CdHgZn4Te6 (No. 156) | r²SCAN | hole effective mass (harmonic mean over directions): 0.267 mₑ
ReCoB2 (Amm2) | HSE06 | calculated band gap: 0.00 eV
Ba5Bi2OS (No. 123) | PBEsol | lowest Γ-point phonon frequency excluding acoustic modes (imaginary reported as negative): -93.92 cm⁻¹
La3LuS6 (No. 156) | HSE06 | calculated lowest direct band-gap energy E_dir: 3.157 eV | hole effective mass (harmonic mean over directions): 0.485 mₑ
Mo6AlSi (No. 200) | TM | D(E) averaged from about 0.2 eV below to about 0.2 eV above EF: 0.498 states/eV per atom
Zr4CoPd (P4/mmm), on the lattice of Ti4CoPd | r²SCAN | lowest Γ-point phonon frequency excluding acoustic modes (imaginary reported as negative): 91.83 cm⁻¹
Cu3TaSe2Te2 (No. 35) | r²SCAN | calculated lowest direct band-gap energy E_dir: 1.832 eV
VFe3Se4 (No. 215) | PET-OMat-S (machine-learned potential) | single-crystal elastic constant C11: 28.40 GPa | single-crystal elastic constant C12: 8.70 GPa | single-crystal elastic constant C44: -1.27 GPa
NiSiS3 (No. 12) | HSE06 (remark: doubtful: it includes the strain energy of another functional's geometry) | formation energy per atom: -0.70 eV/atom
Cs3H2F (No. 164) | PET-MAD-S 1.6 (machine-learned potential) | volume per atom: 30.1 Å³/atom
Cs4RbCuO2Se (P4/mmm) | MACE-MPA-0 (machine-learned potential) | polycrystalline shear modulus in the Voigt-Reuss-Hill approximation: 7.88 GPa | Hill Young's modulus EH: 20.92 GPa | single-crystal elastic constant C11: 35.92 GPa | single-crystal elastic constant C12: 10.75 GPa | single-crystal elastic constant C13: 11.33 GPa | single-crystal elastic constant C33: 43.72 GPa
VTa3 (No. 123) | r²SCAN | volume per atom: 17.0 Å³/atom
NbAu5 (No. 65) | r²SCAN (remark: without LO-TO splitting) | ω_max(Γ): 164 cm⁻¹
Mg2Hg2Se3Te (No. 160) | PBEsol | polycrystalline shear modulus in the Voigt-Reuss-Hill approximation: 13.42 GPa | Hill Young's modulus EH: 36.64 GPa | single-crystal elastic constant C11: 68.88 GPa | single-crystal elastic constant C12: 37.32 GPa | single-crystal elastic constant C13: 31.66 GPa | single-crystal elastic constant C33: 70.23 GPa
Ti3Ru3IrRh2Al3 (No. 44) | LDA | calculated band gap: 0.00 eV
Ta10CoCu (C2/m) | MACE-MPA-0 (machine-learned potential) | formation energy per atom: 0.07 eV/atom
CuAlO2 (C2/m) | HSE06 | volume per atom: 10.0 Å³/atom [measured: CuAlO2 (R-3m): volume 10.04 Å³/atom (diffraction)]
Pt3GeSe4Te4 (Cm) | r2SCAN+rVV10 | D(E) averaged from about 0.4 eV below to about 0.4 eV above EF: 0.244 states/eV per atom | polycrystalline shear modulus in the Voigt-Reuss-Hill approximation: 25.77 GPa | Hill Young's modulus EH: 64.16 GPa | ω_max(Γ) of the simulation cell: 204.2 cm⁻¹ | Poisson's ratio from the Hill-averaged bulk and shear moduli: 0.245 | longitudinal acoustic velocity (polycrystalline average): 2.974 km/s
Na2TlInBr4 (No. 10) | r²SCAN (remark: without LO-TO splitting) | ω_max(Γ): 152 cm⁻¹
Ti3Ta3Al2C4 (No. 164) | r²SCAN | calculated band gap: 0.00 eV
BaCdOSe (P63mc), +1.5% biaxial strain in the (0001) plane, other dimensions held | r²SCAN (remark: without LO-TO splitting) | ω_max(Γ): 502 cm⁻¹
cubic NiO | r2SCAN+rVV10 (remark: not the ground state) | net magnetic moment μ: 1.00 μB/atom
Ti3VSi4 (No. 47) | PBEsol | lowest Γ-point phonon frequency excluding acoustic modes (imaginary reported as negative): 87.06 cm⁻¹
TaTiSiC3 (P3m1) | PBEsol | D(E) averaged from about 0.2 eV below to about 0.2 eV above EF: 0.495 states/eV per atom | polycrystalline shear modulus in the Voigt-Reuss-Hill approximation: 65.42 GPa | Hill Young's modulus EH: 176.6 GPa | single-crystal elastic constant C11: 334.9 GPa | single-crystal elastic constant C12: 125.6 GPa | single-crystal elastic constant C13: 123.0 GPa